At the HSE03 level, chlorine at the oxygen position in CsBe₂BO₃F₂ (R32, No. 155) (1 of 12 replaced) shows a calculated largest Eg near the Fermi energy of 6.505 eV, a calculated energy separation between the highest filled and lowest empty states of 0.478 eV, a cell spin magnetic moment of 1 μ_B and a largest local spin magnetic moment μ_spin of 0.140 μ_B. Experimentally, undoped CsBe2BO3F2 (R32) has an optical gap of 8.23 eV (UV absorption edge).